Boltzmann equation in PET-MAD, on a structure that the potential relaxed and DFT didn't predicts that TlLa2CuS4 [Cmcm] (temperature: 300) has an average κ_L at 300 K (MLIP, BTE) of 0.77 W/m·K, a κ_L along the highest-κ_L direction (BTE, MLIP, 300 K) of 1.05 W/m·K, a lattice contribution to the thermal conductivity at 300 K, minimized over direction (Boltzmann equation, ML interatomic potential) of 0.45 W/m·K, a κ_L,max/κ_L,min at 300 K (MLIP, BTE) of 2.32, a mean lattice contribution to the thermal conductivity at 300 K with all elements monoisotopic (Boltzmann equation, machine-learnt potential) of 0.77 W/m·K and a phonon ⟨Γ/ω⟩ at 300 K (MLIP, BTE) of 5.6 %.
Boltzmann equation in PET-MAD (on a structure that the potential relaxed and DFT didn't) predicts that Ti2Ru3Sb2 [R3m] (temperature: 300) has an average κ_L at 300 K (MLIP, BTE) of 11.00 W/m·K, a κ_L along the highest-κ_L direction (BTE, MLIP, 300 K) of 12.10 W/m·K, a lattice contribution to the thermal conductivity at 300 K, minimized over direction (Boltzmann equation, ML interatomic potential) of 8.90 W/m·K, a κ_L,max/κ_L,min at 300 K (MLIP, BTE) of 1.37, a mean lattice contribution to the thermal conductivity at 300 K with all elements monoisotopic (Boltzmann equation, machine-learnt potential) of 11.50 W/m·K and a phonon ⟨Γ/ω⟩ at 300 K (MLIP, BTE) of 0.4 %.
Boltzmann equation in PET-MAD, on a structure that the potential relaxed and DFT didn't gives AgNa2RbO2 [Pnnm] (temperature: 300) an average κ_L at 300 K (MLIP, BTE) of 1.82 W/m·K, a κ_L along the highest-κ_L direction (BTE, MLIP, 300 K) of 2.00 W/m·K, a lattice contribution to the thermal conductivity at 300 K, minimized over direction (Boltzmann equation, ML interatomic potential) of 1.49 W/m·K, a κ_L,max/κ_L,min at 300 K (MLIP, BTE) of 1.34, a mean lattice contribution to the thermal conductivity at 300 K with all elements monoisotopic (Boltzmann equation, machine-learnt potential) of 1.82 W/m·K and a phonon ⟨Γ/ω⟩ at 300 K (MLIP, BTE) of 4.6 %.
Boltzmann equation in PET-MAD, on a structure that the potential relaxed and DFT didn't gives PbB2S4 [I422] (temperature: 300) an average κ_L at 300 K (MLIP, BTE) of 5.70 W/m·K, a κ_L along the highest-κ_L direction (BTE, MLIP, 300 K) of 14.43 W/m·K, a lattice contribution to the thermal conductivity at 300 K, minimized over direction (Boltzmann equation, ML interatomic potential) of 1.33 W/m·K, a κ_L,max/κ_L,min at 300 K (MLIP, BTE) of 10.87, a mean lattice contribution to the thermal conductivity at 300 K with all elements monoisotopic (Boltzmann equation, machine-learnt potential) of 5.98 W/m·K and a phonon ⟨Γ/ω⟩ at 300 K (MLIP, BTE) of 2.4 %.
Boltzmann equation in PET-MAD, on a structure that the potential relaxed and DFT didn't predicts that AgBa8P5 [I-4] (temperature: 300) has an average κ_L at 300 K (MLIP, BTE) of 1.13 W/m·K, a κ_L along the highest-κ_L direction (BTE, MLIP, 300 K) of 1.19 W/m·K, a lattice contribution to the thermal conductivity at 300 K, minimized over direction (Boltzmann equation, ML interatomic potential) of 1.10 W/m·K, a κ_L,max/κ_L,min at 300 K (MLIP, BTE) of 1.08, a mean lattice contribution to the thermal conductivity at 300 K with all elements monoisotopic (Boltzmann equation, machine-learnt potential) of 1.13 W/m·K and a phonon ⟨Γ/ω⟩ at 300 K (MLIP, BTE) of 3.1 %.
Boltzmann equation in PET-MAD, on a structure that the potential relaxed and DFT didn't predicts that Be2CaAs2 [P-3m1] (temperature: 300, grain: 50) has an average κ_L at 300 K (MLIP, BTE) of 22.66 W/m·K, a κ_L along the highest-κ_L direction (BTE, MLIP, 300 K) of 26.96 W/m·K, a lattice contribution to the thermal conductivity at 300 K, minimized over direction (Boltzmann equation, ML interatomic potential) of 14.05 W/m·K, a κ_L,max/κ_L,min at 300 K (MLIP, BTE) of 1.92, a mean lattice contribution to the thermal conductivity at 300 K with all elements monoisotopic (Boltzmann equation, machine-learnt potential) of 22.97 W/m·K and a phonon ⟨Γ/ω⟩ at 300 K (MLIP, BTE) of 0.7 %.
Boltzmann equation in PET-MAD, on a structure that the potential relaxed and DFT didn't predicts that Li2KPS4 [I-42m] (temperature: 300) has an average κ_L at 300 K (MLIP, BTE) of 3.02 W/m·K, a κ_L along the highest-κ_L direction (BTE, MLIP, 300 K) of 3.41 W/m·K, a lattice contribution to the thermal conductivity at 300 K, minimized over direction (Boltzmann equation, ML interatomic potential) of 2.25 W/m·K, a κ_L,max/κ_L,min at 300 K (MLIP, BTE) of 1.51, a mean lattice contribution to the thermal conductivity at 300 K with all elements monoisotopic (Boltzmann equation, machine-learnt potential) of 3.05 W/m·K and a phonon ⟨Γ/ω⟩ at 300 K (MLIP, BTE) of 2.7 %.
Boltzmann equation in PET-MAD (on a structure that the potential relaxed and DFT didn't) gives InAuS2 [P63/mmc] (temperature: 300) an average κ_L at 300 K (MLIP, BTE) of 6.00 W/m·K, a κ_L along the highest-κ_L direction (BTE, MLIP, 300 K) of 8.70 W/m·K, a lattice contribution to the thermal conductivity at 300 K, minimized over direction (Boltzmann equation, ML interatomic potential) of 4.70 W/m·K, a κ_L,max/κ_L,min at 300 K (MLIP, BTE) of 1.87, a mean lattice contribution to the thermal conductivity at 300 K with all elements monoisotopic (Boltzmann equation, machine-learnt potential) of 6.00 W/m·K and a phonon ⟨Γ/ω⟩ at 300 K (MLIP, BTE) of 2.0 %.
Boltzmann equation in PET-MAD, on a structure that the potential relaxed and DFT didn't gives ZnSiN2 [I-42d] (temperature: 300, grain: 20) an average κ_L at 300 K (MLIP, BTE) of 52.01 W/m·K, a κ_L along the highest-κ_L direction (BTE, MLIP, 300 K) of 52.69 W/m·K, a lattice contribution to the thermal conductivity at 300 K, minimized over direction (Boltzmann equation, ML interatomic potential) of 51.67 W/m·K, a κ_L,max/κ_L,min at 300 K (MLIP, BTE) of 1.02, a mean lattice contribution to the thermal conductivity at 300 K with all elements monoisotopic (Boltzmann equation, machine-learnt potential) of 54.76 W/m·K and a phonon ⟨Γ/ω⟩ at 300 K (MLIP, BTE) of 0.7 %.
Boltzmann equation in PET-OMat, on a structure that the potential relaxed and DFT didn't gives Sm2AsPO8 [Pc] (temperature: 300) an average κ_L at 300 K (MLIP, BTE) of 1.72 W/m·K, a κ_L along the highest-κ_L direction (BTE, MLIP, 300 K) of 1.88 W/m·K, a lattice contribution to the thermal conductivity at 300 K, minimized over direction (Boltzmann equation, ML interatomic potential) of 1.60 W/m·K, a κ_L,max/κ_L,min at 300 K (MLIP, BTE) of 1.17, a mean lattice contribution to the thermal conductivity at 300 K with all elements monoisotopic (Boltzmann equation, machine-learnt potential) of 1.73 W/m·K and a phonon ⟨Γ/ω⟩ at 300 K (MLIP, BTE) of 2.7 %.
Boltzmann equation in PET-OMat, on a structure that the potential relaxed and DFT didn't gives Tm2LiPS2 [R3m] (temperature: 300) an average κ_L at 300 K (MLIP, BTE) of 5.28 W/m·K, a κ_L along the highest-κ_L direction (BTE, MLIP, 300 K) of 7.12 W/m·K, a lattice contribution to the thermal conductivity at 300 K, minimized over direction (Boltzmann equation, ML interatomic potential) of 1.59 W/m·K, a κ_L,max/κ_L,min at 300 K (MLIP, BTE) of 4.47, a mean lattice contribution to the thermal conductivity at 300 K with all elements monoisotopic (Boltzmann equation, machine-learnt potential) of 5.29 W/m·K and a phonon ⟨Γ/ω⟩ at 300 K (MLIP, BTE) of 2.3 %.
Boltzmann equation in PET-MAD, on a structure that the potential relaxed and DFT didn't predicts that ZnCsSb [P63/mmc] (temperature: 300) has an average κ_L at 300 K (MLIP, BTE) of 2.50 W/m·K, a κ_L along the highest-κ_L direction (BTE, MLIP, 300 K) of 3.14 W/m·K, a lattice contribution to the thermal conductivity at 300 K, minimized over direction (Boltzmann equation, ML interatomic potential) of 1.24 W/m·K, a κ_L,max/κ_L,min at 300 K (MLIP, BTE) of 2.53, a mean lattice contribution to the thermal conductivity at 300 K with all elements monoisotopic (Boltzmann equation, machine-learnt potential) of 2.54 W/m·K and a phonon ⟨Γ/ω⟩ at 300 K (MLIP, BTE) of 1.6 %.
In experiments on PdSe2 (Pbca), the thermal conductivity is 9.4 W/(m K) (nanostructure, 9.6 nm, in the basal plane, 295 K, suspended thermal bridge). Boltzmann equation in PET-MAD, on a structure that the potential relaxed and DFT didn't predicts that PdSe2 [P21/c] (temperature: 300) has an average κ_L at 300 K (MLIP, BTE) of 10.94 W/m·K, a κ_L along the highest-κ_L direction (BTE, MLIP, 300 K) of 19.29 W/m·K, a lattice contribution to the thermal conductivity at 300 K, minimized over direction (Boltzmann equation, ML interatomic potential) of 1.09 W/m·K, a κ_L,max/κ_L,min at 300 K (MLIP, BTE) of 17.62, a mean lattice contribution to the thermal conductivity at 300 K with all elements monoisotopic (Boltzmann equation, machine-learnt potential) of 11.38 W/m·K and a phonon ⟨Γ/ω⟩ at 300 K (MLIP, BTE) of 0.8 %.
Boltzmann equation in PET-MAD, on a structure that the potential relaxed and DFT didn't gives GaCsO2 [I-42d] (temperature: 300) an average κ_L at 300 K (MLIP, BTE) of 1.49 W/m·K, a κ_L along the highest-κ_L direction (BTE, MLIP, 300 K) of 1.68 W/m·K, a lattice contribution to the thermal conductivity at 300 K, minimized over direction (Boltzmann equation, ML interatomic potential) of 1.13 W/m·K, a κ_L,max/κ_L,min at 300 K (MLIP, BTE) of 1.49, a mean lattice contribution to the thermal conductivity at 300 K with all elements monoisotopic (Boltzmann equation, machine-learnt potential) of 1.49 W/m·K and a phonon ⟨Γ/ω⟩ at 300 K (MLIP, BTE) of 7.1 %.
Boltzmann equation in PET-MAD, on a structure that the potential relaxed and DFT didn't gives ScAuBeS3 [P-3m1] (temperature: 300) an average κ_L at 300 K (MLIP, BTE) of 11.32 W/m·K, a κ_L along the highest-κ_L direction (BTE, MLIP, 300 K) of 13.53 W/m·K, a lattice contribution to the thermal conductivity at 300 K, minimized over direction (Boltzmann equation, ML interatomic potential) of 6.89 W/m·K, a κ_L,max/κ_L,min at 300 K (MLIP, BTE) of 1.96, a mean lattice contribution to the thermal conductivity at 300 K with all elements monoisotopic (Boltzmann equation, machine-learnt potential) of 11.44 W/m·K and a phonon ⟨Γ/ω⟩ at 300 K (MLIP, BTE) of 1.2 %.
Boltzmann equation in PET-OMat, on a structure that the potential relaxed and DFT didn't predicts that FeWGe [F-43m] (temperature: 300) has an average κ_L at 300 K (MLIP, BTE) of 28.58 W/m·K, a κ_L along the highest-κ_L direction (BTE, MLIP, 300 K) of 28.58 W/m·K, a lattice contribution to the thermal conductivity at 300 K, minimized over direction (Boltzmann equation, ML interatomic potential) of 28.58 W/m·K, a κ_L,max/κ_L,min at 300 K (MLIP, BTE) of 1.00, a mean lattice contribution to the thermal conductivity at 300 K with all elements monoisotopic (Boltzmann equation, machine-learnt potential) of 29.86 W/m·K and a phonon ⟨Γ/ω⟩ at 300 K (MLIP, BTE) of 0.5 %.
Boltzmann equation in PET-OMAD (on a structure that the potential relaxed and DFT didn't) predicts that RhF3 [R-3c] (temperature: 300) has an average κ_L at 300 K (MLIP, BTE) of 20.70 W/m·K, a κ_L along the highest-κ_L direction (BTE, MLIP, 300 K) of 27.30 W/m·K, a lattice contribution to the thermal conductivity at 300 K, minimized over direction (Boltzmann equation, ML interatomic potential) of 17.3 W/m·K, a κ_L,max/κ_L,min at 300 K (MLIP, BTE) of 1.58, a mean lattice contribution to the thermal conductivity at 300 K with all elements monoisotopic (Boltzmann equation, machine-learnt potential) of 20.70 W/m·K and a phonon ⟨Γ/ω⟩ at 300 K (MLIP, BTE) of 2.3 %.
Boltzmann equation in PET-MAD, on a structure that the potential relaxed and DFT didn't predicts that VLaO4 [P21/c] (temperature: 300) has an average κ_L at 300 K (MLIP, BTE) of 2.03 W/m·K, a κ_L along the highest-κ_L direction (BTE, MLIP, 300 K) of 2.33 W/m·K, a lattice contribution to the thermal conductivity at 300 K, minimized over direction (Boltzmann equation, ML interatomic potential) of 1.82 W/m·K, a κ_L,max/κ_L,min at 300 K (MLIP, BTE) of 1.28, a mean lattice contribution to the thermal conductivity at 300 K with all elements monoisotopic (Boltzmann equation, machine-learnt potential) of 2.04 W/m·K and a phonon ⟨Γ/ω⟩ at 300 K (MLIP, BTE) of 3.2 %.
Boltzmann equation in PET-MAD, on a structure that the potential relaxed and DFT didn't predicts that RhSbS [P213] (temperature: 300) has an average κ_L at 300 K (MLIP, BTE) of 16.87 W/m·K, a κ_L along the highest-κ_L direction (BTE, MLIP, 300 K) of 16.87 W/m·K, a lattice contribution to the thermal conductivity at 300 K, minimized over direction (Boltzmann equation, ML interatomic potential) of 16.87 W/m·K, a κ_L,max/κ_L,min at 300 K (MLIP, BTE) of 1.00, a mean lattice contribution to the thermal conductivity at 300 K with all elements monoisotopic (Boltzmann equation, machine-learnt potential) of 17.01 W/m·K and a phonon ⟨Γ/ω⟩ at 300 K (MLIP, BTE) of 0.4 %.
Boltzmann equation in PET-MAD, on a structure that the potential relaxed and DFT didn't gives SnGaKO4 [C2/m] (temperature: 300) an average κ_L at 300 K (MLIP, BTE) of 4.95 W/m·K, a κ_L along the highest-κ_L direction (BTE, MLIP, 300 K) of 6.45 W/m·K, a lattice contribution to the thermal conductivity at 300 K, minimized over direction (Boltzmann equation, ML interatomic potential) of 2.11 W/m·K, a κ_L,max/κ_L,min at 300 K (MLIP, BTE) of 3.05, a mean lattice contribution to the thermal conductivity at 300 K with all elements monoisotopic (Boltzmann equation, machine-learnt potential) of 4.99 W/m·K and a phonon ⟨Γ/ω⟩ at 300 K (MLIP, BTE) of 2.6 %.
Boltzmann equation in PET-MAD, on a structure that the potential relaxed and DFT didn't gives Ga2CaS4 [Cccm] (temperature: 300) an average κ_L at 300 K (MLIP, BTE) of 2.54 W/m·K, a κ_L along the highest-κ_L direction (BTE, MLIP, 300 K) of 4.10 W/m·K, a lattice contribution to the thermal conductivity at 300 K, minimized over direction (Boltzmann equation, ML interatomic potential) of 1.71 W/m·K, a κ_L,max/κ_L,min at 300 K (MLIP, BTE) of 2.40, a mean lattice contribution to the thermal conductivity at 300 K with all elements monoisotopic (Boltzmann equation, machine-learnt potential) of 2.56 W/m·K and a phonon ⟨Γ/ω⟩ at 300 K (MLIP, BTE) of 2.7 %.
Boltzmann equation in PET-MAD, on a structure that the potential relaxed and DFT didn't gives SrSnB2O6 [R-3] (temperature: 300) an average κ_L at 300 K (MLIP, BTE) of 5.79 W/m·K, a κ_L along the highest-κ_L direction (BTE, MLIP, 300 K) of 6.26 W/m·K, a lattice contribution to the thermal conductivity at 300 K, minimized over direction (Boltzmann equation, ML interatomic potential) of 4.84 W/m·K, a κ_L,max/κ_L,min at 300 K (MLIP, BTE) of 1.29, a mean lattice contribution to the thermal conductivity at 300 K with all elements monoisotopic (Boltzmann equation, machine-learnt potential) of 5.86 W/m·K and a phonon ⟨Γ/ω⟩ at 300 K (MLIP, BTE) of 1.8 %.
Boltzmann equation in PET-OMat, on a structure that the potential relaxed and DFT didn't predicts that CdBaCs2Sb2 [Pmc21] (temperature: 300) has an average κ_L at 300 K (MLIP, BTE) of 0.33 W/m·K, a κ_L along the highest-κ_L direction (BTE, MLIP, 300 K) of 0.47 W/m·K, a lattice contribution to the thermal conductivity at 300 K, minimized over direction (Boltzmann equation, ML interatomic potential) of 0.19 W/m·K, a κ_L,max/κ_L,min at 300 K (MLIP, BTE) of 2.41, a mean lattice contribution to the thermal conductivity at 300 K with all elements monoisotopic (Boltzmann equation, machine-learnt potential) of 0.33 W/m·K and a phonon ⟨Γ/ω⟩ at 300 K (MLIP, BTE) of 6.7 %.
Boltzmann equation in PET-MAD (on a structure that the potential relaxed and DFT didn't) predicts that RhNaO2 [P63/mmc] (temperature: 300) has an average κ_L at 300 K (MLIP, BTE) of 32.60 W/m·K, a κ_L along the highest-κ_L direction (BTE, MLIP, 300 K) of 44.70 W/m·K, a lattice contribution to the thermal conductivity at 300 K, minimized over direction (Boltzmann equation, ML interatomic potential) of 8.50 W/m·K, a κ_L,max/κ_L,min at 300 K (MLIP, BTE) of 5.27, a mean lattice contribution to the thermal conductivity at 300 K with all elements monoisotopic (Boltzmann equation, machine-learnt potential) of 32.60 W/m·K and a phonon ⟨Γ/ω⟩ at 300 K (MLIP, BTE) of 1.2 %.